Computed values

| formula | space group | case | theory | remark | result | experiment |
|---|---|---|---|---|---|---|
| Ge5Si8Sn | R3m, rhombohedral | - | DFT (r2SCAN) | - | cell parameter a 3.953 Å; unit-cell edge length c 68.08 Å | - |
| chalcopyrite AgGaS2 | I-42d | Cu substituting for Ga, 1 in 8 | DFT (r2SCAN) | - | cell parameter a 5.721 Å; unit-cell edge length c 10.43 Å; average distance from the dopant site to its 4 nearest neighbors 2.263 Å; relative variation of the volume per atom -0.883 % | - |
| Al6CoCu2Ir | P3m1, trigonal | platinum-for-iridium substitution, site fraction 1/4 | DFT (r2SCAN) | - | cell parameter a 4.101 Å; unit-cell edge length c 10.02 Å; average distance from the dopant site to its 11 nearest neighbors 2.638 Å; relative variation of the volume per atom 0.141 % | - |
| L12 CoPt3 | - | gold-for-platinum substitution, site fraction 1/24 | DFT (r2SCAN) | - | cell parameter a 3.876 Å; average distance from the dopant site to its 12 nearest neighbors 2.763 Å; relative variation of the volume per atom 0.504 % | - |
| Al2PAs | Pmm2 | Te substituting for As (site 3 of 3), 1 in 6 | DFT (r2SCAN) | - | cell parameter a 3.960 Å; lattice parameter b 3.960 Å; unit-cell edge length c 16.87 Å; average distance from the dopant site to its 4 nearest neighbors 2.689 Å; relative variation of the volume per atom 1.702 % | - |
| Se3Zr | P21/m, monoclinic | tungsten-for-zirconium substitution, site fraction 1/12 | r²SCAN+rVV10 | doubtful: the k-mesh, or the interpolation on it, may be too coarse | cell parameter a 5.329 Å; lattice parameter b 3.732 Å; unit-cell edge length c 9.461 Å; average distance from the dopant site to its 8 nearest neighbors 2.658 Å; relative variation of the volume per atom -3.077 % | - |
| Ba4CaNb3O12 | Im-3m, cubic | zirconium-for-niobium substitution, site fraction 1/6 | DFT (r2SCAN) | - | cell parameter a 8.362 Å; average distance from the dopant site to its 6 nearest neighbors 2.104 Å; relative variation of the volume per atom 1.115 % | - |
| Ni2PdSc3 | P4/mmm, tetragonal | - | DFT (r2SCAN) | - | cell parameter a 3.184 Å; unit-cell edge length c 9.669 Å; ρ 6.074 g/cm³; mean distance to the closest neighbouring atom 2.747 Å; shortest interatomic contact 2.723 Å | - |
| BaYAgTe3 | Cmcm | - | DFT (r2SCAN) | - | cell parameter a 4.530 Å; lattice parameter b 15.11 Å; unit-cell edge length c 11.50 Å; ρ 6.052 g/cm³; mean distance to the closest neighbouring atom 2.965 Å; average distance from Ag to its 4 nearest neighbors 2.802 Å | a = 4.477, b = 14.856, c = 11.336 Å (diffraction, on the paper's own axes) |
| Ba2PtSi | Amm2, orthorhombic | - | DFT (r2SCAN) | - | cell parameter a 4.521 Å; lattice parameter b 5.131 Å; unit-cell edge length c 10.83 Å | - |
| CV2 | P-3m1, trigonal | bismuth-for-vanadium substitution, Bi doping level: 8.33% | DFT (r2SCAN) | - | cell parameter a 2.894 Å; unit-cell edge length c 4.879 Å; average distance from the dopant site to its 3 nearest neighbors 2.705 Å; relative variation of the volume per atom 9.647 % | - |
| AgLa2Pt3Sn4 | P-4m2, tetragonal | - | DFT (r2SCAN) | - | cell parameter a 4.622 Å; unit-cell edge length c 10.79 Å | - |
| corundum-type In2O3 | R-3c, rhombohedral | calcium-for-indium substitution, site fraction 1/16 | DFT (r2SCAN) | - | cell parameter a 5.523 Å; unit-cell edge length c 14.62 Å; average distance from the dopant site to its 6 nearest neighbors 2.320 Å; relative variation of the volume per atom 0.996 % | - |
| In3NSb2 | I-4m2, tetragonal | - | DFT (r2SCAN) | - | cell parameter a 4.271 Å; unit-cell edge length c 17.96 Å | - |
| W2RuSe4 | P-1 | - | DFT (r2SCAN) | - | cell parameter a 6.688 Å; lattice parameter b 6.694 Å; unit-cell edge length c 6.843 Å | - |
| CuGe2PdSr | I-4m2, tetragonal | - | DFT (r2SCAN) | - | cell parameter a 4.337 Å; unit-cell edge length c 10.22 Å; ρ 6.962 g/cm³; mean distance to the closest neighbouring atom 2.669 Å; shortest interatomic contact 2.503 Å | - |
| Ga5In2Sb7 | P1, triclinic | - | DFT (r2SCAN) | - | cell parameter a 4.413 Å; lattice parameter b 7.647 Å; unit-cell edge length c 13.31 Å | - |
| AsGeNiZr | P4/nmm, tetragonal | - | DFT (r2SCAN) | - | cell parameter a 3.731 Å; unit-cell edge length c 9.252 Å | - |
| hcp Ni | - | substitutional rhenium impurity, site fraction 1/36 | DFT (r2SCAN) | - | cell parameter a 2.455 Å; unit-cell edge length c 4.078 Å; average distance from the dopant site to its 12 nearest neighbors 2.481 Å; relative variation of the volume per atom 1.109 % | - |
| C5Hf4Ti | I4/m, tetragonal | tantalum-for-titanium substitution, site fraction 1/4 | DFT (r2SCAN) | - | cell parameter a 7.257 Å; unit-cell edge length c 4.591 Å; average distance from the dopant site to its 6 nearest neighbors 2.264 Å; relative variation of the volume per atom 0.231 % | - |
| TlSnCl3 | P-1 | - | rVV10 | - | cell parameter a 4.238 Å; lattice parameter b 8.366 Å; unit-cell edge length c 8.655 Å | - |
| BaCuGa3 | I4mm | - | DFT (r2SCAN) | - | cell parameter a 4.419 Å; unit-cell edge length c 10.90 Å | - |
| CdSn2Te3 | I4/mmm, tetragonal | - | DFT (r2SCAN) | - | cell parameter a 4.442 Å; unit-cell edge length c 18.75 Å | - |
| AlGa2O6Sc | C2/c, monoclinic | - | DFT (r2SCAN) | - | cell parameter a 9.391 Å; lattice parameter b 8.886 Å; unit-cell edge length c 5.203 Å; β (conventional cell) 98.39 ° | - |